DFT results

compound	space group	system	functional	remark	result	observed
CrSBr	Pmmn, No. 59	-	LDA	doubtful: the gap is so narrow that the bands may be crossed or inverted	calculated band gap 0.06 eV	band gap = 1.54 eV (FeOCl-type layered, scanning tunnelling spectroscopy)
γ-CuBr	-	-	vdW-DF-cx	-	highest Γ-point phonon frequency of the simulation cell 177.6 cm⁻¹	-
C15 Bi2Cs	-	neutral cesium monovacancy, Cs-rich limit, 24-atom supercell	SevenNet-l3i5 (machine-learned potential)	-	defect formation energy 1.19 eV	-
HgKAs	P63/mmc, No. 194	-	PBE+D3	doubtful: it includes the strain energy of another functional's geometry	E_form -0.34 eV per atom	-